| compound | space group | system | theory | remark | result | experimental value |
|---|---|---|---|---|---|---|
| Al1 Ge3 O9 Sc1 | P-1, triclinic | neutral vacant O site (Va_O), under oxygen-rich conditions | r²SCAN | - | defect formation energy 4.73 eV | - |
| (11-1)-oriented Al4 Ca4 Pr1 Tb3 Te16 surface | P1, triclinic | - | r2SCAN+rVV10 | - | specific surface energy 0.54 J/m² | - |
| Ga2 Ge1 Mg1 P4 | Pc, monoclinic | - | r²SCAN | - | modulus of rigidity 44 GPa; modulus of elasticity 111 GPa | - |
| Ag8 Al6 F32 In1 Mo1 | P-1, triclinic | - | r²SCAN | - | modulus of rigidity 19 GPa; modulus of elasticity 51 GPa | - |
| Ca4 Cd3 Hf8 O24 Zn1 | P-1, triclinic | - | HSE | - | calculated direct band gap 5.40 eV | - |
| Ge2 Na2 O7 Zr1 | P-1, triclinic | - | r2SCAN+rVV10 | - | enthalpy of formation -2.42 eV atom⁻¹ | - |
| TlBaBi2Nb3O12 | R32 | - | r²SCAN | - | cell volume per atom 17.6 Å³ per atom | - |
| Be4 Hg1 S5 | I-4, tetragonal | - | r2SCAN+rVV10 | - | calculated E_g 3.61 eV | - |
| Ge1 O8 Zr3 | I-42m, tetragonal | - | r²SCAN | - | enthalpy of formation -3.27 eV atom⁻¹ | - |
| (010)-oriented Br6 Ru1 Sc4 surface | Pbam, orthorhombic | - | r2SCAN+rVV10 | - | specific surface energy 0.21 J/m² | - |
| Pr2CuTaO6 | P21/c | - | r²SCAN | 4f levels left out | calculated E_g 1.77 eV | - |
| (111)-oriented Hf1 Ni1 Pd1 surface | P4/nmm, tetragonal | spin polarisation off | r²SCAN | - | work function Φ 4.03 eV | - |
| Cs1 Nb3 O10 Sr2 | P4/mmm, tetragonal | - | r²SCAN | - | modulus of rigidity 54 GPa; modulus of elasticity 137 GPa | - |
| Au6 Co5 O12 Pt1 | P-31m, trigonal | - | r2SCAN+U | - | maximum local magnetic moment 2.54 μ_B; saturation magnetization 0.43 T; unsigned degree of spin polarisation at E_F 75 %; energetic preference for ferromagnetism over the lowest-lying alternative ordering 7 meV per magnetic atom | - |
| Sc4SnO | C2/c | (100) surface | r²SCAN | - | work function Φ 4.20 eV | - |
| CsHf12Sb4Te4 | Cmmm | - | r2SCAN+rVV10 | - | density 9.89 g/cm³; signed distance to the hull of all other phases (positive above) 117 meV per atom; cohesive energy of the solid 5.44 eV atom⁻¹; DOS at the Fermi level 0.61 per eV per atom | - |
| NdYB2N4 | P1 | - | r²SCAN | - | bulk modulus B_0 161 GPa | - |
| Hf2 Mg1 N2 O1 | P4/nmm, tetragonal | - | r²SCAN | - | surface energy of the most stable facet and termination 1.19 J/m²; work function Φ for the most stable facet and termination 3.84 eV | - |
| Rb3NdSb2O6 | P-3m1 | (0001) surface | r²SCAN | with the H2O split | energy of adsorption of H2O at a metal or metalloid ion site -0.67 eV; ΔΔE_ads(H2O − NH3) at a metal/metalloid ion site -0.27 eV | - |
| Cr4 N5 Zr1 | C2/m, monoclinic | - | r²SCAN | - | enthalpy of formation -1.03 eV atom⁻¹ | - |
| Ruddlesden–Popper Sr3Ti2O7 | - | - | r²SCAN | - | calculated E_g 2.35 eV | band gap = 3.14 eV (powder, UV-visible diffuse reflectance) |
| Mg3 S2 Se1 | Immm, orthorhombic | - | r²SCAN | - | enthalpy of formation -1.60 eV atom⁻¹ | - |
| germanium arsenide (GeAs) | C2/m, monoclinic | - | HSE06 with spin-orbit coupling | - | Rashba contribution to the spin texture at the conduction band edge (HSE06) 0.00 %; HSE06 VBM valley splitting 0.000 meV; direct–fundamental bandgap difference ΔE_g in HSE06 with SOC 0.12 eV | - |
| Ge1 La2 O1 Sc2 Sn1 | C2/m, monoclinic | - | r²SCAN | - | cell volume per atom 23.2 Å³ per atom | - |